- PrAg2Si2 (I4/mmm): PBEsol net spin moment 0.4 μB/atom
- ordered Cd0.5Zn0.5Ga2O4 (C2/m), -0.5% biaxial strain parallel to (001): HSE06@PBE calculated minimum direct band gap 2.356 eV
- ordered Mg0.25Zn0.75Te (Amm2), +1.5% biaxial strain parallel to (001): PET-OMat-S (machine-learned potential) cell volume per atom 31 Å3/atom
- ordered W0.5Mo0.5S0.5Te1.5 (Imm2), -2% biaxial strain parallel to (010): rev-vdW-DF2 calculated minimum direct band gap 0.524 eV
- TiMnO4 (Cmmm): SevenNet-0 (machine-learned potential) (remark: without LO-TO splitting) highest Γ-point phonon frequency 696 1/cm
- ordered W0.5Mo0.5SSe (P-6m2), P = 6 GPa: LDA (VWN) calculated Eg 0.4 eV [lab value: W0.5Mo0.5SSe (alloy, P63/mmc): optical gap = 1.74 eV (nanostructure, UV-Vis absorbance)]
- Na2LiS3 (Amm2), +2% biaxial strain in the (001) plane, other dimensions held: HSE06 calculated Eg 1.7 eV
- Cu3HgC (Pm-3m), +1.2% biaxial strain parallel to (001): PBE (remark: doubtful) N(E) within ~0.2 eV of EF 0.318 states/eV per atom
- ordered Ga1.5Al0.5O3 (R3): PBE calculated density 5.656 g/cc, average distance from each atom to its closest neighbor 1.927 Å, lattice parameter a 5.001 Å, c 13.51 Å, ⟨dNN⟩ (Ga site, 6-fold coordination) 2.030 Å
- MoNbAl4 (P2), at 5 GPa: PBE cell volume per atom 16 Å3/atom
- ZrWO5 (Pmm2): PBE cell volume per atom 14 Å3/atom
- β-Fe2PO5 (I41/amd), at 2.5 GPa: PBEsol calculated Eg 0.0 eV
- CoCu (Pm-3m): EAM (force field) total energy with respect to the Cmmm structure 17.56 meV/atom
- w-BN (P63mc), +3% uniaxial strain along [11-20]: HSE06@PBE calculated minimum direct band gap 9.534 eV [lab value: BN (hexagonal layered, P63/mmc): smallest direct gap = 6.36 eV (film, 300 K, photocurrent excitation spectroscopy)]
- Ga3P2As (Imm2), +2.4% axial strain in the [001] direction: r2SCAN calculated minimum direct band gap 1.632 eV
- TaNbO5 (Pm), +2% axial strain in the [001] direction: LDA harmonic average of the effective mass of holes over crystal directions 1.873 m₀, energy difference ΔE with respect to the unstrained lattice 0.880 meV/atom, σ (uniaxial, tension positive) 1.258 GPa